First-principles data

rocksalt BrK by PBEsol => εs 5; vs measured: static permittivity 4.78 (bulk)
Al₂Ca₃O₁₂Si₃ (Ia3̄d) by r2SCAN => εs 9; vs measured: static permittivity 7.6 (grossularite garnet)
zinc-blende AlAs (F-43m) by BLYP => εs 12; vs measured: static permittivity 10.06 (300 K)
powellite (CaMoO₄) by HSE06+D3 => εs 11; vs measured: static permittivity 9.5 (ceramic, microwave frequency, sintered with Y2O3-Li2O aid)
rocksalt PbS by HSE06+D3 => εs 130; vs measured: static permittivity 170 (rock salt, 300 K)
scheelite-type IKO₄ by r²SCAN+D3 => εs 6; vs measured: static permittivity 5.09 (scheelite structure, polycrystal, 298 K)
KTP-type O₅PTiTl by LDA => εs 24
LiCuVO4 (Imma) by r²SCAN, with HSE06's ε∞ => εs 12; vs measured: static permittivity 7.4 (single crystal, along a, 2 K, linear background of quasi-static polarisation loops)
orthorhombic GeS by HSEsol => εs 21; vs measured: static permittivity 25.1 (along c)
OPb (P4/nmm) by r²SCAN+rVV10 => εs 16; vs measured: static permittivity 25.9 (tetragonal)
cubic BaO₃Zr by PBE => εs 81; vs measured: static permittivity 36 (cubic perovskite, ceramic, 300 K, dielectric spectroscopy)
Ruddlesden-Popper O₄Sr₂Ti by revPBE+D3 => εs 68; vs measured: static permittivity 37.4 (Ruddlesden-Popper n=1, ceramic, 300 K, dielectric measurement)
PbCuAsS3 (Pmn21) by HSEsol => εs 18; vs measured: static permittivity 40 (seligmannite, 295 K, at 2 GHz)
scheelite CaO₄W by r2SCAN => εs 10; vs measured: static permittivity 10 (ceramic, microwave frequency)
beryllonite (BeNaO₄P) by PBE => εs 7
spinel CdIn₂S₄ by PBEsol => εs 13; vs measured: static permittivity 17